Calculated properties

When Rb2HfCl4Br2 in I4/mmm is calculated with HSE06+BSE, the Eb (lowest direct exciton) is 1.676 eV, the lowest dipole-allowed exciton energy is 3.533 eV and the n(589 nm) with excitonic effects is 1.906. Measurements on unstrained MgWO4 (P2/c) find a refractive index of 1.988 (at 633 nm, least principal value, prism coupler). We ran HSE06+BSE on wolframite-type magnesium tungstate (+1.6% biaxial strain in the (001) plane) and found that its Eb (lowest direct exciton) is 1.008 eV, its lowest dipole-allowed exciton energy is 3.999 eV and its n(589 nm) with excitonic effects is 2.195. Experimentally, unstrained ZrO2 (phase not stated) has a refractive index of 2.2 (at 633 nm). When rutile-type zirconia in P4_2/mnm (+3% biaxial strain in the (001) plane) is calculated with HSE06+BSE, the Eb (lowest direct exciton) is 0.438 eV and the n(589 nm) with excitonic effects is 2.268. We ran HSE06+BSE on Cs2YbCl4 in I4/mmm (at 4.5 GPa) (remark: doubtful: the pseudopotential, basis or grid may have caused an error) and found that its Eb (lowest direct exciton) is 0.922 eV.